DFT results

[DFT (r2SCAN)] Cr3Mn3Ge2 in P-6m2 (remark: doubtful): net magnetic moment μ = 0.53 μB/atom
[DFT-PBEsol] Cs2HgF4 in I4/mmm: theoretical density = 5.819 g/cm^3, ⟨dNN⟩ = 2.450 Å, cell parameter a = 4.647 Å, lattice constant c = 14.34 Å, average of the 6 shortest interatomic distances from the Hg site = 2.296 Å; vs observed: a = 4.625 Å (single crystal, single-crystal diffraction)
[DFT (LDA)] ScInSiGeO7 in P1 (remark: doubtful: it includes the strain energy of another functional's geometry): ΔEf = -2.73 eV atom⁻¹
[PBE+D3(BJ)] TiMoS4 in P-6m2, same cell size and shape as WMoS4: GH = 29.79 GPa, modulus of elasticity (Hill average) = 76.17 GPa, elastic stiffness c11 = 205.4 GPa, elastic stiffness c12 = 67.62 GPa, elastic stiffness c13 = 11.73 GPa, elastic stiffness c33 = 53.03 GPa
[DFT-PBEsol] Cr2VTe4 in C2/m, biaxial ε∥ = -3%, (001) plane: cell parameter a = 13.10 Å, b-axis lattice constant = 3.779 Å, lattice constant c = 6.909 Å, theoretical density = 7.390 g/cm^3, ⟨dNN⟩ = 2.650 Å, smallest first-neighbour distance of chromium = 2.642 Å
[DFT-PBEsol] Zn3PSb in Cmme, at 16 GPa: volume = 16.7 A^3/atom
[DFT-PBEsol] RuCo2NiSi8 in Pmmm, under +1.2% shear between [010] and [100]: DOS near EF (about ±0.4 eV) = 0.339 states/eV per atom, strain energy per atom = 0.515 meV per atom, shearing stress (τ) = 1.055 GPa
[DFT-PBEsol] InGaPSb in P3m1, on the lattice of InGaAsSb: ⟨dNN⟩ = 2.525 Å, average of the 4 shortest interatomic distances from the P site = 2.568 Å
[DFT-PBE] SnSi4C5 in I-4m2, +3.38% shear strain between [110] and [001] (remark: doubtful): harmonic mean of the directional hole effective masses = 0.652 mₑ
[DFT-PBE] Mo2ZrN3 in P-3m1, biaxial ε∥ = +1%, (0001) plane: cell parameter a = 3.028 Å, lattice constant c = 16.46 Å, theoretical density = 8.261 g/cm^3, ⟨dNN⟩ = 2.186 Å, smallest first-neighbour distance of nitrogen = 2.138 Å, longest N–X distance (X = first-shell neighbor) = 2.338 Å
[DFT-PBEsol] TaNbP2 in Pc, +1.5% biaxial strain in the (001) plane: cell parameter a = 4.761 Å, b-axis lattice constant = 4.761 Å, lattice constant c = 6.063 Å, theoretical density = 8.824 g/cm^3, ⟨dNN⟩ = 2.523 Å, smallest first-neighbour distance of niobium = 2.522 Å
[hybrid DFT (HSE06)] InGa3Al2N6 in P3m1: theoretical energy band gap = 2.02 eV
[CHGNet 0.3.0 (machine-learned potential)] germanium(IV) selenide, two-dimensional (2D) nanosheet, biaxially strained in plane by +0.8%: strain energy per atom = 0.591 meV per atom, average in-plane stress (tensile positive) = 0.280 N/m
[DFT (LDA)] Mn3AgN in P-4m2: DOS near EF (about ±0.4 eV) = 0.764 states/eV per atom, max. atomic spin moment ms = 3.185 μB; vs observed: Mn3AgN (Pm-3m): ordered moment = 3.1 μB (for Mn)
[DFT-PBE] Ga3O4 in Fd-3m: theoretical density = 5.654 g/cm^3, ⟨dNN⟩ = 2.054 Å, cell parameter a = 8.626 Å, mean distance between the Ga site and its first-shell neighbors = 2.055 Å
[DFT-PBEsol] GaBPAs in R3m: bulk modulus B = 100 GPa